Crystal	Symmetry	System	experiment	Functional	Remark	Result
tetragonal Rb$_2$KScF$_6$	-	-	a = 6.366, c = 9.016 Å (240 K, diffraction)	r2SCAN meta-GGA	-	cell parameter a 6.297 Å; lattice parameter c 9.163 Å; crystallographic density D$_x$ 3.373 g/cm3; average distance from each atom to its closest neighbor 2.247 Å
orthorhombic SbSeI	Pnma	+1% strain along [100], no Poisson relaxation	-	PBE+D3(BJ)	doubtful	hole conductivity effective mass (directional harmonic mean) 0.643 mₑ
AsSbSTe$_2$	-	two-dimensional (2D) nanosheet, in-plane ε$_{xx}$ = ε$_{yy}$ = +1.5%	-	HSE06@PBE	doubtful	valence band maximum below the vacuum level 6.05 eV
rhombohedral AsSbSe$_2$Te	R3m	-	-	GLLB-SC	doubtful: the k-points may have missed a band edge, or a crossing of bands	hole conductivity effective mass (directional harmonic mean) 0.116 mₑ
monoclinic Ta$_3$Co$_8$Al	C2/m	P = 3 GPa	-	DFT (PBEsol)	-	D(E) averaged from about 0.4 eV below to about 0.4 eV above E$_F$ 0.621 states/eV per atom
InAl2N3	Cm	+0.8% biaxial strain in the (100) plane	-	DFT (PBE)	-	largest Al–ligand distance in the first coordination shell 1.991 Å; lattice strain Δd/d$_0$ of the (100) planes -0.607 %
monoclinic La$_2$YScO$_6$	Pm	-	-	DFT (PBE)	-	bulk modulus 58 GPa
trigonal MgGeZnO$_3$	P3m1	-	-	DFT (PBE)	-	ΔH$_f$ -1.52 eV per atom
Zn4Te3S	P-43m	-2.4% biaxial strain in the (001) plane	-	Stillinger-Weber (force field)	-	strain energy E$_s$ 9.934 meV/atom; half-trace of the in-plane stress tensor (compression negative) -2.692 GPa
monoclinic GeCSn$_6$	Cm	-	-	DFT (PBEsol)	-	D(E) averaged from about 0.2 eV below to about 0.2 eV above E$_F$ 0.206 states/eV per atom
tetragonal Pb$_2$ZrTiO$_6$	P4/mmm	-	-	DFT (PBEsol)	-	volume per atom 13.1 Å^3/atom
rhombohedral NaAgClBr	R3m	-	-	HSE06@PBE	-	theoretical E$_g$^dir 3.722 eV